## NiPdGeSi (Pm), -1% biaxial strain in the (100) plane
MACE-MPA-0 (machine-learned potential) results
atomic volume: 14.1 Å³ per atom

## YCoGa₅ (P4/mmm, #123), under biaxial strain of +1.5% in the (001) plane
DFT (PBE) results
a-axis length: 4.291 angstrom
lattice parameter c: 6.776 angstrom
D_calc: 6.608 g cm⁻³
average nearest-neighbor distance: 2.644 angstrom
shortest Co–X distance (X in the first shell): 2.499 angstrom
distance from cobalt to the furthest atom in its first coordination sphere: 2.499 angstrom
measured: unstrained YCoGa5 (HoCoGa5-type tetragonal, P4/mmm): a = 4.213, c = 6.793 Å (single crystal, 296 K, single-crystal X-ray diffraction)

## ordered Sc₀.₅In₀.₅N (P-3m1, #164), uniaxially strained by +1.2% along [0001]
DFT (PBE) results
a-axis length: 3.261 angstrom
lattice parameter c: 16.12 angstrom
D_calc: 6.302 g cm⁻³
average nearest-neighbor distance: 2.303 angstrom
shortest N–X distance (X in the first shell): 2.265 angstrom
distance from nitrogen to the furthest atom in its first coordination sphere: 2.347 angstrom

## K₂BiNbO₆ (Fm-3m, #225), P = 2 GPa
r2SCAN meta-GGA results
remark: doubtful
hole effective mass (harmonic mean over directions): 1.423 m_e

## NaNO₂ (Imm2, #44)
DFT (PBEsol) results
atomic volume: 13.3 Å³ per atom
measured: volume = 13.83 Å³/atom (diffraction)

## TcN (F-43m)
PET-MAD-S 1.6 (machine-learned potential) results
formation energy from the elements: -0.03 eV atom⁻¹

## Al3GaS6 (R3)
DFT (PBEsol) results
hole effective mass (harmonic mean over directions): 0.624 m_e

## CoNi₆Cu (P4/mmm, #123), uniaxially strained by +1.6% along [001]
EAM (force field) results
atomic volume: 11.1 Å³ per atom

## La₃YO₆ (R-3, #148), under biaxial strain of -3% in the (0001) plane
HSE06@PBE results
computed band gap: 5.48 eV

## Na2YS2F (Cmmm)
DFT (PBEsol) results
remark: doubtful
hole effective mass (harmonic mean over directions): 0.980 m_e

## MnFePd₃Ni₃ (Pmmm, #47), uniaxially strained by +0.8% along [010]
DFT-LDA results
N(E) within ~0.2 eV of EF: 0.759 states/eV per atom
DOS spin polarization near EF: -36.27 %
maximum spin magnetic moment on a single atom: 3.600 Bohr magnetons

## Cs2Ba3Sr3 (R3m)
PBE+SOC results
N(E) within ~0.2 eV of EF: 1.672 states/eV per atom